DFT results

crystal  space group  system  observed  functional  remark  result
ZnGa4As4S  R3m, no. 160  -  -  mBEEF  doubtful: it includes the strain energy of another functional's geometry  energy of formation -0.50 eV per atom
RbBaHgBi  F-43m, no. 216  -  -  DFT (r2SCAN)  -  mean electron mass 0.19 electron masses
A15 V3Sn  -  -  volume 14.99 Å³/atom (diffraction)  HISS  -  volume 14.6 Å³ per atom
Mg7TiH16  Fm-3m, no. 225  -  -  DFT (r2SCAN)  doubtful  spin polarisation near the Fermi level -10.36 %
Al7PSb6  I-4m2  Zn substituting for Al (site 1 of 4), 1 in 14  -  B3PW91  doubtful  net spin moment of the cell 0.000 μB; largest spin moment on one atom 0.000 μB
Pb2As3O6Br  P2_1/m, no. 11  Si dopant on an As site (site 1 of 3), 1 in 12  -  BEEF-vdW  -  net spin moment of the cell 1 μB; largest spin moment on one atom 0.142 μB
Sr3Zn3Al  P-1, no. 2  neutral missing Zn atom (next to 2 Zn), 28-atom cell  -  HISS  -  density of states within about 0.4 eV of the Fermi level 0.556 states/eV per atom
In3GaP4  Pm, no. 6  Fe dopant on a Ga site, 1 in 4  -  DFT (r2SCAN)  -  lattice constant a 6.714 Å; lattice constant b 4.084 Å; lattice constant c 7.080 Å; mean distance from the doped site to its 4 nearest neighbours 2.379 Å; change in volume per atom -0.182 %